ilmenite-type NiO₃Ti, -1% strain applied along the [0001] axis / rigid-ion Morse (force field) / volume per atom: 10.3 Å3/atom [observed: unstrained NiO3Ti (R-3): volume = 10.11 Å³/atom (diffraction)]